DFT (PBEsol) predicts that ZrCd2 (space group I4/mmm) (+3% biaxial strain in the (001) plane) (remark: without LO-TO splitting) has a highest Γ-point phonon frequency of 151 1/cm.
DFT-LDA gives SnGeO$_{2}$ (space group P4/nmm) (+4.5% biaxial strain in (001), no Poisson relaxation) (remark: without LO-TO splitting) a highest Γ-point phonon frequency of 505 1/cm.
DFT (PBE) predicts that hexagonal caesium magnesium chloride (space group P6$_{3}$/mmc) (-3.6% biaxial strain in (0001), no Poisson relaxation) (remark: without LO-TO splitting) has a highest Γ-point phonon frequency of 369 1/cm.
r2SCAN meta-GGA predicts that hcp Fe (space group P63/mmc) (+2.25% biaxial strain in the (10-10) plane) (remark: doubtful; without LO-TO splitting) has a highest Γ-point phonon frequency of 292 1/cm.
DFT (PBEsol) predicts that Al$_{2}$PAs (space group P3m1) (ε_[0001] = -2.4%, uniaxial) (remark: without LO-TO splitting) has a highest Γ-point phonon frequency of 426 1/cm.
PET-OMat-S (machine-learned potential) predicts that a 2D form of molybdenum(IV) selenide (uniaxial strain ε$_{yy}$ = -2.4%, y in-plane and ⊥ shortest lattice vector) (remark: without LO-TO splitting) has a highest Γ-point phonon frequency of 348 1/cm.
DFT-LDA gives CdI2-type MgBr2 (space group P-3m1) (-0.5% biaxial strain in the (0001) plane) (remark: doubtful; without LO-TO splitting) a highest Γ-point phonon frequency of 321 1/cm.
GFN1-xTB (tight binding) gives SiGe (space group P63mc) (-3% biaxial strain in the (11-20) plane) (remark: without LO-TO splitting) a highest Γ-point phonon frequency of 457 1/cm. Experiment gives Si0.5Ge0.5 (diamond-type random alloy, Fd-3m) a highest zone-centre phonon of 490 cm⁻¹ (film, 300 K, Raman scattering).
DFT (PBEsol) predicts that hexagonal nickel sulphide (-1.2% biaxial strain parallel to (11$\bar{2}$0)) (remark: without LO-TO splitting) has a highest Γ-point phonon frequency of 296 1/cm. As measured, unstrained NiS (R3m) has a highest zone-centre phonon of 370 cm⁻¹ (Raman).
PET-OMat-S (machine-learned potential) gives trigonal barium silicide (remark: without LO-TO splitting) a highest Γ-point phonon frequency of 388 1/cm. As measured, BaSi2 (orthorhombic, Pnma) has a highest zone-centre phonon of 486 cm⁻¹ (film, Raman microscopy).
DFT (PBEsol) gives TiSi$_{2}$O$_{6}$ (space group C222) (+1.5% biaxial strain in (001), no Poisson relaxation) (remark: without LO-TO splitting) a highest Γ-point phonon frequency of 1109 1/cm.
MACE-MPA-0 (machine-learned potential) gives Sr$_{2}$HfSnO$_{6}$ (space group Fm$\bar{3}$m) (remark: without LO-TO splitting) a highest Γ-point phonon frequency of 789 1/cm.